DFT results

We ran OFR2 on oxygen-site phosphorus (P_{O}) in cubic antiperovskite Ca3GeO (substituted fraction x = 1/8) and found that its calculated width of the largest electronic gap close to EF is 0.255 eV and its calculated highest occupied to lowest unoccupied eigenvalue gap is 0.000 eV. When undoped Ca3GeO (Imma) is measured, the band gap is 0.8 eV (powder, diffuse reflectance).
When cadmium-site aluminum (Al_{Cd}) (site 2 of 2) in tetragonal ordered Cd0.75Hg0.25Te [I-42m] (substituted fraction x = 1/15) is calculated with AK13, the calculated width of the largest electronic gap close to EF is 1.244 eV and the calculated highest occupied to lowest unoccupied eigenvalue gap is 0.000 eV. Experiment gives Cd0.75Hg0.25Te (alloy, F-43m) an optical gap of 1.15 eV (film, electrodeposited as x = 0.72, annealed at 300 C with Hg loss, optical absorption).
We ran DFT-HSE06 on Cs substituting for Rb in Rb2NaCrF6 [Fm-3m] (1 in 6) and found that its calculated width of the largest electronic gap close to EF is 5.791 eV, its calculated highest occupied to lowest unoccupied eigenvalue gap is 5.791 eV, its net spin magnetization integrated over the cell is 9 Bohr magnetons and its maximum site-projected spin moment is 2.584 Bohr magnetons.
We ran PBEsol+D3 on a neutral barium vacancy (V_{Ba}) (9-fold site) in tetragonal Ba3ClInSe4 [I4/mcm] (periodic cell with 36 atoms) (remark: doubtful: the moment doesn't fit the electron count, so bands are partly filled on this k-mesh) and found that its calculated width of the largest electronic gap close to EF is 2.471 eV and its calculated highest occupied to lowest unoccupied eigenvalue gap is 0.000 eV.
When an ultrathin sheet of ordered W0.5Mo0.5STe is calculated with HSE12s, the calculated width of the largest electronic gap close to EF is 1.574 eV and the calculated highest occupied to lowest unoccupied eigenvalue gap is 1.574 eV.
When zinc-site cadmium (Cd_{Zn}) (site 2 of 2) in monoclinic MgSnZn2O4 (magnesium tin zinc oxide) [Cm] (substituted fraction x = 1/8) is calculated with DSH, the calculated width of the largest electronic gap close to EF is 2.437 eV and the calculated highest occupied to lowest unoccupied eigenvalue gap is 2.437 eV.
When gadolinium-site zirconium (Zr_{Gd}) in M-type gadolinium tantalate [C2/c] (substituted fraction x = 1/4) is calculated with DFT-HSE06, the calculated width of the largest electronic gap close to EF is 4.584 eV, the calculated highest occupied to lowest unoccupied eigenvalue gap is 0.202 eV, the net spin magnetization integrated over the cell is 20 Bohr magnetons and the maximum site-projected spin moment is 6.932 Bohr magnetons.
When zirconium-site tantalum (Ta_{Zr}) in zircon-type ZrSiO4 (substituted fraction x = 1/8) is calculated with DFT-HSE06, the calculated width of the largest electronic gap close to EF is 4.234 eV, the calculated highest occupied to lowest unoccupied eigenvalue gap is 2.166 eV, the net spin magnetization integrated over the cell is 1 Bohr magnetons and the maximum site-projected spin moment is 0.778 Bohr magnetons. In the lab, undoped ZrSiO4 (I41/amd) shows a band gap of 7.1 eV (estimate from synchrotron-excited luminescence spectra).
We ran DFT-HSE06 on neutral interstitial hydrogen (H_{i}) in cubic LiBa4Ta3O12 (lithium barium tantalum oxide) [Im-3m] (periodic cell with 40 atoms) and found that its calculated width of the largest electronic gap close to EF is 4.330 eV and its calculated highest occupied to lowest unoccupied eigenvalue gap is 0.000 eV.
We ran DFT-PBEsol on carbon-site germanium (Ge_{C}) (2-fold site) in monoclinic C2CsN5 [C2/c] (substituted fraction x = 1/8) and found that its calculated width of the largest electronic gap close to EF is 3.438 eV and its calculated highest occupied to lowest unoccupied eigenvalue gap is 3.438 eV.
We ran N12-SX on Sn2Ge2STe3 [Pm] and found that its calculated width of the largest electronic gap close to EF is 0.838 eV and its calculated highest occupied to lowest unoccupied eigenvalue gap is 0.838 eV.
When copper-site beryllium (Be_{Cu}) in stannite CdCu2SiTe4 (substituted fraction x = 1/8) is calculated with DFT-HSE06, the calculated width of the largest electronic gap close to EF is 1.185 eV and the calculated highest occupied to lowest unoccupied eigenvalue gap is 0.000 eV.
We ran WC on germanium-site niobium (Nb_{Ge}) (4-fold site) in tetragonal germanium nitride [I4_1/amd] (substituted fraction x = 1/12) (remark: doubtful: the moment doesn't fit the electron count, so bands are partly filled on this k-mesh) and found that its calculated width of the largest electronic gap close to EF is 1.698 eV and its calculated highest occupied to lowest unoccupied eigenvalue gap is 0.000 eV.
When Cl substituting for Br in BaHOBr [Pnma] (1 in 8) is calculated with N12, the calculated width of the largest electronic gap close to EF is 4.419 eV and the calculated highest occupied to lowest unoccupied eigenvalue gap is 4.419 eV.
We ran r2SCAN+rVV10 on As substituting for Te (site 1 of 2) in Pb8SSe3Te4 [R-3m] (1 in 8) and found that its calculated width of the largest electronic gap close to EF is 0.607 eV and its calculated highest occupied to lowest unoccupied eigenvalue gap is 0.000 eV.
When silicon-site molybdenum (Mo_{Si}) (site 2 of 2) in kyanite (Al2O5Si) [P-1] (substituted fraction x = 1/4) is calculated with MS-B86bl (remark: doubtful), the calculated width of the largest electronic gap close to EF is 2.674 eV. In the lab, undoped Al2O5Si (kyanite, P-1) shows a band gap of 9.4 eV (300 K, normal-incidence specular reflectance).
When SnSiGe2 [Pmc21] is calculated with HSEsol, the calculated width of the largest electronic gap close to EF is 0.379 eV and the calculated highest occupied to lowest unoccupied eigenvalue gap is 0.379 eV.
When monoclinic Se2TeZn3 [Cc] is calculated with DFT-HSE06, the calculated width of the largest electronic gap close to EF is 2.148 eV and the calculated highest occupied to lowest unoccupied eigenvalue gap is 2.148 eV.
We ran GW (G0W0 from r2SCAN) on orthorhombic Pb6SSe3Te2 [Pmm2] and found that its calculated width of the largest electronic gap close to EF is 0.649 eV and its calculated highest occupied to lowest unoccupied eigenvalue gap is 0.649 eV.
We ran DFT-PBEsol on oxygen-site chlorine (Cl_{O}) (next to 2 B) in orthorhombic BO2SeY [Cmc2_1] (substituted fraction x = 1/12) and found that its calculated width of the largest electronic gap close to EF is 1.881 eV and its calculated highest occupied to lowest unoccupied eigenvalue gap is 0.000 eV. In the lab, undoped BO2SeY (Cmc21) shows a band gap of 3.45 eV (optical).
When a neutral tellurium-on-iodine antisite (Te_{I}) in tetragonal Cl4Cs2I2Te [I4/m] (periodic cell with 36 atoms) is calculated with DFT-PBEsol, the calculated width of the largest electronic gap close to EF is 1.147 eV and the calculated highest occupied to lowest unoccupied eigenvalue gap is 0.000 eV.
When a neutral Bi interstitial in CsMnBiCl6 [P312] (27-atom cell) is calculated with HSE06+SOC, the calculated width of the largest electronic gap close to EF is 1.642 eV, the calculated highest occupied to lowest unoccupied eigenvalue gap is 1.642 eV, the net spin magnetization integrated over the cell is 14.06 Bohr magnetons, the maximum site-projected spin moment is 4.556 Bohr magnetons and the largest magnitude of the atomic orbital moment μL is 0.032 Bohr magnetons.
We ran DFT-HSE06 on monoclinic Ge5Se3SnTe3 [Cm] and found that its calculated width of the largest electronic gap close to EF is 0.691 eV and its calculated highest occupied to lowest unoccupied eigenvalue gap is 0.691 eV.
When a neutral arsenic vacancy (V_{As}) (site 3 of 3) in rhombohedral Ga3Al4As7 (gallium aluminum arsenide) [R3] (periodic cell with 28 atoms) is calculated with MS0, the calculated width of the largest electronic gap close to EF is 1.452 eV and the calculated highest occupied to lowest unoccupied eigenvalue gap is 0.000 eV.